First-principles data

Compound & Symmetry & System & measured & Theory & Remark & Result \\
\hline
cubic perovskite CaCoO3 & - & - & - & PBE+U & doubtful & magnetic moment per atom 0.5 μ_B/atom \\
ScNbO2 & R-3m & - & - & MACE-MPA-0 (machine-learned potential) & - & B_0 270 GPa \\
calcite-type scandium borate & - & +1% isotropic strain within the (11-20) plane & - & CHGNet 0.3.0 (machine-learned potential) & - & elastic strain energy 1.508 meV per atom; direction-averaged in-plane stress σ_ip (positive for tension) 2.378 GPa \\
HfPtS2Se2 & P3m1, #156 & +1% uniaxial strain parallel to [1-100] & - & GLLB-SC & doubtful: the result may have an error that comes from the set-up or the analysis & m_e* 0.60 m_e \\
rutile-type nickel(II) fluoride & - & - & volume 11.11 Å³/atom (diffraction) & PET-OMat-S (machine-learned potential) & - & cell volume per atom 12 Å³ per atom \\
Li2Ca2SbAs & Pmm2, #25 & -1.2% uniaxial strain parallel to [100] & - & PET-MAD-S 1.6 (machine-learned potential) & - & cell volume per atom 23 Å³ per atom \\
GaAl3N4 & Cm & - & - & DFT-PBEsol & - & crystal density 4.013 g/cc; mean distance to the closest neighbouring atom 1.898 angstrom; cell length a 11.45 angstrom; unit cell dimension b 3.130 angstrom; lattice parameter c 5.417 angstrom; angle β between the conventional lattice vectors a and c 118.2 deg \\
L12 Pt3Ag & - & +1% isotropic strain within the (110) plane & - & DFT-PBEsol & - & crystal density 18.63 g/cc; mean distance to the closest neighbouring atom 2.760 angstrom; minimum first-shell distance around Ag 2.760 angstrom; longest Ag bond length in the first coordination shell 2.814 angstrom; lattice strain Δd/d_0 of the (110) planes -0.936 % \\
Co2NiSi6 & P-3m1 & - & - & GFN1-xTB (tight binding) & - & lowest optical-branch frequency at the BZ center (negative for an imaginary mode) 33.71 cm^-1 \\
AlCoNi & P3m1 & - & - & DFT-PBE & - & E_f -0.2 eV per atom \\
AuGaCl4 & C2/m, #12 & - & - & PET-OMat-S+D3(BJ) (machine-learned potential) & - & cell volume per atom 24 Å³ per atom \\
Cu4InAu3Sn4 & P4mm, #99 & -0.8% isotropic strain within the (001) plane & - & DFT-PBE & - & calculated E_g 0.0 eV \\
TiNbGeSi3 & C2 & +1% uniaxial strain along [100] & - & DFT-PBEsol & - & cell volume per atom 15 Å³ per atom \\
RhCo & R-3m, #166 & - & - & PW91 & not the ground state & density of states N(E) averaged over approximately E_F ± 0.2 eV 1.509 states/eV per atom; Fermi velocity averaged over the Fermi surface 3.709 10⁵ m/s; spin polarisation near the Fermi level -7.35 %; largest on-site spin moment 1.639 μB \\
defect chalcopyrite zinc indium selenide & - & +1% isotropic strain within the (001) plane & unstrained ZnIn2Se4 (defect chalcopyrite, I-4): a = 5.711, c = 11.42 Å (298 K), density 5.44 g/cm³ & DFT-PBEsol & - & cell length a 5.732 angstrom; lattice parameter c 11.38 angstrom; crystal density 5.426 g/cc; mean distance to the closest neighbouring atom 2.505 angstrom; minimum first-shell distance around Se 2.464 angstrom; longest Se bond length in the first coordination shell 2.607 angstrom \\
Sr2TiSnO6 & Fm-3m, #225 & in the Sr2ZrSnO6 lattice & - & DFT-PBEsol & - & mean distance to the closest neighbouring atom 2.187 angstrom; mean Ti-site bond distance (CN = 6) 1.997 angstrom \\
Fe2CoPd & P4/mmm, #123 & +1.6% uniaxial strain parallel to [100] & - & MACE-MPA-0 (machine-learned potential) & - & elastic strain energy 0.896 meV per atom; tension-positive uniaxial stress 1.343 GPa \\
Ge5Si & P3m1, #156 & P = 1 GPa & - & PET-OMat-S (machine-learned potential) & without LO-TO splitting & highest phonon wavenumber at q = 0 (without LO–TO splitting) 385 cm^-1 \\
ordered Sc2Se0.5Te2.5 & R-3m, #166 & - & - & rev-vdW-DF2 & - & cell volume per atom 28 Å³ per atom \\
Sc4GeAlC2 & P-6m2, #187 & +1.5% uniaxial strain parallel to [0001] & - & PET-OMat-S (machine-learned potential) & - & elastic strain energy 2.147 meV per atom; tension-positive uniaxial stress 2.651 GPa \\
CaCdAsI & P-6m2, #187 & - & - & DFT-PBEsol & - & E_f -0.6 eV per atom \\
WReO6 & P4/mmm, #123 & - & - & DFT-PBE & doubtful & density of states N(E) averaged over approximately E_F ± 0.4 eV 0.167 states/eV per atom \\
zirconium monosilicide & Fm-3m, #225 & - & ZrSi (Cmcm): volume 17.49 Å³/atom (diffraction) & SevenNet-l3i5 (machine-learned potential) & - & cell volume per atom 20 Å³ per atom \\
Tl3SbS3 & R3m & +4.5% shear strain between [0001] and [1-100] & unstrained Tl3SbS3 (R3m): electron mass 0.12 m_e (10 K, from exciton line shapes in wavelength-modulated reflection) & DFT (r2SCAN) & doubtful: the k-points may have missed a band edge, or a crossing of bands & m_e* 0.39 m_e \\
Ba2Mn3Fe12Ga2 & R-3m & - & - & DFT-PBE & - & largest on-site spin moment 2.150 μB \\
antifluorite sodium sulphide & Fm-3m, #225 & +1.6% isotropic strain within the (001) plane & - & GW (G₀W₀@PBE) & - & calculated E_g 4.0 eV \\
LaBiAl2O6 & P4/mmm, #123 & - & - & LAK & - & calculated direct gap E_g,dir 3.706 eV \\
Tl2Ti2V2O11 & C2/m, #12 & - & - & PBE+U & - & E_f -2.4 eV per atom \\
Li3SbO4 & I4/mmm & - & - & SevenNet-0 (machine-learned potential) & - & G_Hill 69.22 GPa; Young's modulus E in the Hill approximation 159.9 GPa; elastic stiffness c11 226.1 GPa; elastic stiffness c12 53.29 GPa; elastic stiffness c13 38.32 GPa; elastic stiffness c33 77.71 GPa \\
zirconium diselenide & - & sheet & - & optB88-vdW & - & E_vac − E_CBM 5.3 eV \\
Bi2Te2Se & - & sheet, +1.6% biaxial strain in its plane & - & DFT-PBE & - & hole effective mass (harmonic mean over directions) 0.579 m_e \\
ReGa2 & P63/mmc, #194 & - & - & PET-OMat-S (machine-learned potential) & - & E_f 0.3 eV per atom \\